DFT results

According to HSE, SrZrTeO6 (P312) has a theoretical band gap E_g of 4.64 eV.
According to PBE0, CH4N2Se (Pmc21) (cell parameters taken from CH4N2S) (remark: doubtful: a control may not isolate what it is meant to, or may not be quite as described) has a theoretical band gap E_g of 4.73 eV.
At the HSE06+D3 level, C3H9ClSi (P21/m) (external pressure of 0.5 GPa) shows a theoretical band gap E_g of 7.38 eV.
According to PBEsol+DMFT, MoMnIr6 (P-6m2) (remark: not the ground state) has a theoretical band gap E_g of 0.00 eV.
According to GGA-PBEsol, LaMoN3 (P21/m) (biaxial ε_∥ = +2%, (001) plane) has a theoretical band gap E_g of 1.32 eV.
At the HSE level, ScV2B6 (P63/mmc) shows a theoretical band gap E_g of 0.00 eV.
According to TASK, Ca3ZrTi2O9 (P-3m1) has a theoretical band gap E_g of 3.26 eV.
According to GW (G₀W₀@HSE06), RbMnSb (P4/nmm) has a theoretical band gap E_g of 1.59 eV.
According to HSE, Cs2AgAuS2 (P-6m2) has a theoretical band gap E_g of 0.00 eV.
As measured, CrVO4 (orthorhombic CrVO4-type (phase III), Cmcm) at ambient pressure has a band gap of 2.62 eV (powder, 300 K, optical absorption). According to r2SCAN+rVV10, α-MnMoO4-type chromium orthovanadate (external pressure of 4.5 GPa) has a theoretical band gap E_g of 1.48 eV.
At the r²SCAN level, Hf3Nb3Ge2Si (P-62m) (cell parameters taken from Ti3Nb3Ge2Si) shows a theoretical band gap E_g of 0.00 eV.
According to vdW-DF-cx, Sn2Si5C (I-4) (biaxial ε_∥ = +2.4%, (001) plane) has a theoretical band gap E_g of 0.00 eV.
According to LAK, BeHg5Te6 (P3m1) has a theoretical band gap E_g of 0.00 eV.
At the DFT-LDA level, chalcopyrite beryllium silicon nitride shows a theoretical band gap E_g of 3.48 eV.
According to r2SCAN+D3(BJ), C6H5NS3 (P21/m) (external pressure of 1 GPa) has a theoretical band gap E_g of 1.25 eV.
In the lab, unstrained Ta2O5 (phase not stated) shows a band gap of 3.85 eV (crystalline). At the DD-r2SCANH level, Ta2O5 (tantalum(V) oxide) (C2/m) (+2.4% uniaxial deformation along [100]) shows a theoretical band gap E_g of 5.81 eV.